First-principles data

compound & space group & case & theory & calculated VBM–CBM gap [eV] & lab value \\
\hline
TiSiO₄ (titanium orthosilicate) & P-3m1, #164 & - & LDA & 3.18 & - \\
HgO (mercuric oxide) & P3₂21, #154 & ε = +1.5% along [1-100], all other strain components zero & HSE06@PBE & 2.24 & unstrained HgO (Pnma): band gap 2.2 eV (at an unstated temperature) \\
InGa2P3 & P3m1 & +1% biaxial strain in the (0001) plane & PBEsol & 0.88 & - \\
SnSiC2 & P-4m2 & - & PBEsol & 1.05 & - \\
α-Bi₂O₅Se & Aem2, #39 & - & HSE06@PBE & 3.93 & - \\
AgNO₃ (silver nitrate) & R-3c, #167 & - & LDA & 1.55 & - \\
GeSi3O8 & P312 & P312 order with 38% unlike pairs & PBE & 4.46 & - \\
ClHNa₂ & R-3m, #166 & -1% equibiaxial strain in (10-10) & PBEsol & 3.85 & - \\
SSe₃Sn₂ & P3m1, #156 & - & LDA & 0.00 & - \\
In₂N₅Sc₂Y & Imm2, #44 & -2% equibiaxial strain in (001) & HSE06 & 1.92 & - \\
8H-zinc sulfide & P6₃mc, #186 & ε_[0001] = +0.75%, uniaxial & PBE & 2.00 & unstrained ZnS (8H, P63mc): band gap 3.83 eV \\
Cs2LiInCl6 & Fm-3m & - & HSE06@PBE & 4.09 & - \\